Simulation summary

At the r²SCAN level, CoRh3Si8 [P422] shows a volume of 13.5 Å³ per atom.

At the LDA level, trigonal CaTc2O8 [P-3m1, trigonal] shows a volume of 14.4 Å³ per atom.

At the r2SCAN+D3(BJ)-ATM level, trigonal CsLiGeF6 [P312, trigonal] shows a volume of 16.5 Å³ per atom.

According to HSE12, rhombohedral ordered Sn0.8Ge0.2Se0.2Te0.8 [R3m, rhombohedral] has a volume of 30.8 Å³ per atom.

According to r2SCAN+SOC, CsYSnCl6 [P312] has a volume of 37.9 Å³ per atom.

At the r²SCAN level, YbMg2Sb2 [P-3m1] shows a volume of 27.9 Å³ per atom. In the lab, YbMg2Sb2 (P-3m1) shows a volume of 28.24 Å³/atom (diffraction).

At the r²SCAN level, tetragonal K2TeI4 [I4/mmm, tetragonal] shows a volume of 45.1 Å³ per atom.

At the r²SCAN level, trigonal Cr2WRh9 [P-3m1, trigonal] shows a volume of 13.8 Å³ per atom.

According to PET-OMat-S (machine-learned potential), BaCd5 [P6/mmm] has a volume of 27.3 Å³ per atom.

According to r²SCAN, InCu [Pmma] has a volume of 17.2 Å³ per atom.

According to r²SCAN, tetragonal MoCr7 [I4/mmm, tetragonal] has a volume of 11.9 Å³ per atom.

At the LDA level, trigonal AuIn2SnBi [P3m1, trigonal] shows a volume of 26.2 Å³ per atom.

At the PET-OMAD-S (machine-learned potential) level, chalcopyrite MgSiN2 [I-42d] (+3% biaxial strain in the (001) plane) shows a volume of 10.7 Å³ per atom.

According to r2SCAN+D3(BJ), cubic ordered BaTe0.75S0.25 [Pm-3m, cubic] has a volume of 40.9 Å³ per atom.

At the PBEsol level, hexagonal ScPd2Ga [P63/mmc, hexagonal] shows a volume of 16.6 Å³ per atom. Experiment gives ScPd2Ga (Fm-3m) a volume of 15.97 Å³/atom (diffraction).

At the r²SCAN level, Pb2SnSTe2 [P3m1] (at 1.5 GPa) shows a volume of 30.2 Å³ per atom.